{"formula": "Ra3Ir2O9", "sg": "R-3c", "xc": "DFT-r2SCAN", "crystal density [g cm⁻³]": 9.22, "energy relative to competing phases [meV per atom]": -50, "cohesion energy [eV/atom]": 5.01}
{"formula": "Nb3SiN (130) surface", "sg": "Cmcm", "xc": "DFT-r2SCAN", "surface energy σ [J/m²]": 1.61}
{"formula": "Mn2InCr3Se8", "sg": "R-3m", "case": "(0001) surface", "xc": "DFT-r2SCAN", "remark": "may be polar", "surface energy σ [J/m²]": 0.55}
{"formula": "Ag2InBS4", "sg": "I-4", "xc": "DFT-r2SCAN", "K0 [GPa]": 74}
{"formula": "K2PdC2", "sg": "P-3m1", "xc": "DFT-HSE06", "theoretical bandgap [eV]": 2.27, "measured": "optical gap = 2.55 eV (at the absorption edge's inflection point, at an unstated temperature, by diffuse reflectance, on a powder)"}
{"formula": "YHfF7", "sg": "P21", "case": "gap: own, wavelength: 589, thickness: 500", "xc": "r2SCAN with independent particles and r2SCAN0's gap, at long wavelengths", "static refractive index in the independent-particle approximation": 1.44, "long-wavelength birefringence in the independent-particle approximation": 0.012}
{"formula": "Ba3Te2O9", "sg": "P63/mmc", "xc": "DD-r2SCANH with spin-orbit coupling", "theoretical bandgap [eV]": 5.96}
{"formula": "LiPrAs", "sg": "P4/nmm", "xc": "DFT-r2SCAN", "mean atomic volume [Å³/atom]": 21.6}
{"formula": "RbSn", "sg": "I41/acd", "xc": "DFT-r2SCAN", "theoretical bandgap [eV]": 1.11}
{"formula": "MnCo5Ga2", "sg": "I4/mmm", "xc": "DFT-r2SCAN", "ΔEf [eV/atom]": -0.14}
{"formula": "LaThTe6", "sg": "Amm2", "xc": "DFT-r2SCAN", "ΔEf [eV/atom]": -1.19}
{"formula": "K2AuP", "sg": "Cmcm", "xc": "DFT-r2SCAN", "theoretical direct band gap [eV]": 1.16}
{"formula": "chalcopyrite BeSiAs2", "xc": "DFT-r2SCAN", "mean atomic volume [Å³/atom]": 19.0}
{"formula": "YAgSi", "sg": "P-62m", "xc": "DFT-PBEsol", "ωln [meV]": 17.9, "λ × mean-squared phonon energy [meV²]": 72}
{"formula": "zincblende magnesium selenide", "xc": "G0W0 from r2SCAN (with r2SCAN's spin-orbit coupling added)", "theoretical smallest direct gap from G0W0 with spin-orbit coupling [eV]": 4.44, "theoretical Eg,dir − Eg (G0W0+SOC) [eV]": 0.00}
{"formula": "ZrTa2Al4", "sg": "I4/mmm", "xc": "DFT-r2SCAN", "crystal density [g cm⁻³]": 7.64, "energy relative to competing phases [meV per atom]": 28, "cohesion energy [eV/atom]": 5.56, "DOS(EF) [per eV per atom]": 0.23}
{"formula": "SiSe", "sg": "Pnma", "xc": "DFT-HSE06", "theoretical bandgap [eV]": 0.43}
{"formula": "Y3Pt2In3", "sg": "P-62m", "xc": "r2SCAN+rVV10", "K0 [GPa]": 92}
{"formula": "Sm2MnTiO6", "sg": "P21/c", "xc": "Boltzmann equation in r2SCAN+U", "remark": "without scattering by spins", "ratio of κph along the most conductive direction to that along the least conductive (300 K, Boltzmann equation, r²SCAN+U)": 1.12, "minimum over directions of the lattice thermal conductivity κl at 300 K from Boltzmann transport using r2SCAN with a Hubbard U correction [W/mK]": 3.63, "r2SCAN+U direction-averaged lattice thermal conductivity κL at 300 K [W/mK]": 3.82}
{"formula": "double perovskite Sr2TmRuO6", "xc": "DFT-r2SCAN", "remark": "4f moments left out", "net magnetic moment μ [μB per atom]": 0.00}
{"formula": "ScAl3C3", "sg": "P63/mmc", "xc": "DFT-HSE06", "theoretical direct band gap [eV]": 2.32, "crystal density [g cm⁻³]": 3.33, "energy relative to competing phases [meV per atom]": -87}
{"formula": "Hg2ZnSe3", "sg": "Imm2", "case": "(130) surface", "xc": "DFT-r2SCAN", "surface energy σ [J/m²]": 0.26}
{"formula": "Al2Te2Se", "sg": "Cc", "xc": "r2SCAN+rVV10", "κL along a at 300 K (BTE, r2SCAN) [W/mK]": 5.53, "κL along b at 300 K (r2SCAN, phonon BTE) [W/mK]": 4.20, "κL,c(300 K) from DFT (r2SCAN) + phonon BTE [W/mK]": 6.20, "MFP below which phonons contribute 50% of κ_lat at 300 K (r²SCAN, BTE) [nm]": 91.8, "average LTC at 300 K excluding isotope scattering, from r2SCAN Boltzmann transport calculations [W/mK]": 5.29, "four-phonon (4ph) share of scattering among the phonons responsible for heat transport at 300 K from the Peierls–Boltzmann equation in r2SCAN [%]": 11.4}
{"formula": "SrRh2B2", "sg": "I4/mmm", "xc": "DFT-r2SCAN", "vF (rms) [10⁵ m/s]": 5.21, "plasma frequency ωp along a [eV]": 2.58, "ωp (E ∥ b) [eV]": 2.58, "plasma frequency for light polarized along c [eV]": 1.78}
{"formula": "SrHg2Se2S", "sg": "Cmc21", "xc": "r2SCAN+rVV10", "net magnetic moment μ [μB per atom]": 0.00}
{"formula": "Ba5YO6", "sg": "C2/m", "xc": "linear response in r2SCAN", "electron-phonon coupling strength": 0.31}
{"formula": "Y5Sb3", "sg": "P63/mcm", "xc": "DFT-r2SCAN", "remark": "the magnetic order is undecided", "net magnetic moment μ [μB per atom]": 0.16}
{"formula": "La2InTe", "sg": "Cmcm", "xc": "DFT-HSE06", "crystal density [g cm⁻³]": 6.45, "energy relative to competing phases [meV per atom]": -4}
{"formula": "LiGeSbTe3", "sg": "P3m1", "xc": "r2SCAN+rVV10", "ΔEf [eV/atom]": -0.34}
{"formula": "wolframite indium tantalate", "xc": "r2SCAN with independent particles and HSE06's gap, where absorption reaches 1 per μm", "remark": "by direct transitions alone, 0.21 eV above the indirect gap", "photon energy at which the absorption coefficient reaches 1 μm⁻¹ [eV]": 5.53}
{"formula": "sulvanite (Cu3VS4)", "xc": "DD-RSH-CAM with spin-orbit coupling", "theoretical DD-RSH-CAM minimum direct gap minus fundamental gap [eV]": 0.22}
{"formula": "Bi2W3O12", "sg": "P21/c", "xc": "DFT-HSE06", "static dielectric constant ε0": 22.4}